When MoSn₃S₈ in R-3m is calculated with DFT (PBEsol) (remark: doubtful: differences from other cells or methods may come from unequal k-meshes, smearings or other settings), the N(E) within ~0.4 eV of E_F is 0.436 states/eV per atom, the near-E_F spin polarization is 21.78 % and the maximum spin magnetic moment on a single atom is 0.770 Bohr magnetons.
When La₂AlRuO₆ in P4/mmm (at 6 gigapascals) is calculated with DFT-LDA, the dilatation ΔV/V is -2.458 %.
We ran DFT (PBEsol) on Ga₃Al₂BN₆ in Cm (at 6 gigapascals) and found that its effective mass of electrons is 0.29 mₑ.
When Sm2TiAlO6 in R-3 is calculated with LAK, the N(E) within ~0.2 eV of E_F is 0.858 states/eV per atom, the near-E_F spin polarization is 99.99 % and the maximum spin magnetic moment on a single atom is 5.158 Bohr magnetons.
When Al₂NP in R3m is calculated with DFT-LDA, the enthalpy of formation is -0.85 eV per atom.
We ran r2SCAN meta-GGA on ordered In₀.₇₅Al₀.₂₅N in Pm (biaxial ε_∥ = +1.5%, (001) plane) and found that its directional harmonic mean hole mass ⟨1/m_h*⟩⁻¹ is 0.275 mₑ, its strain energy E_s is 4.948 meV/atom and its mean in-plane stress σ_∥ (positive = tensile) is 3.895 GPa.
We ran r2SCAN+D3(BJ) on anti-CdCl2-type Cs2O in R-3m (+1.2% biaxial strain in the (0001) plane) and found that its ε_s is 11.1.
When ordered Sn₀.₂₅Ge₀.₁₂₅Si₀.₆₂₅ in P3m1 is calculated with PET-MAD-S 1.6 (machine-learned potential), the bulk modulus is 68 GPa.
We ran GW (G0W0 from PBEsol) on NaNbS₂ in P6₃/mmc and found that its calculated smallest direct gap is 1.785 eV.
When BiAlPAs in Pmm2 is calculated with DFT (PBEsol) (remark: doubtful), the N(E) within ~0.2 eV of E_F is 0.185 states/eV per atom.
When L12 TaRh₃ in Pm-3m is calculated with rev-vdW-DF2, the atomic volume is 14.6 Å3/atom. Measurements on TaRh3 (Pm-3m) find a volume of 14.38 Å³/atom (diffraction).
When HgCd₃S₃Se in P3m1 is calculated with Stillinger-Weber (force field) (remark: without LO-TO splitting), the highest Γ-point phonon frequency is 370 cm⁻¹.
When YNbO₄ in Cmmm is calculated with PET-OMat-S (machine-learned potential), the bulk modulus is 165 GPa.
We ran WC on B20 NiSi in P2₁3 and found that its N(E) within ~0.2 eV of E_F is 0.349 states/eV per atom.
When ordered WSe₀.₅Te₁.₅ in P3m1 (P3m1-ordered, unlike-pair fraction 20%) is calculated with HSEsol, the calculated electronic band gap is 1.01 eV.
We ran GW (G0W0 from PBE) on cubic SrTiO₃ in Pm-3m and found that its calculated electronic band gap is 3.38 eV. As measured, it has a band gap of 3.2 eV (298 K).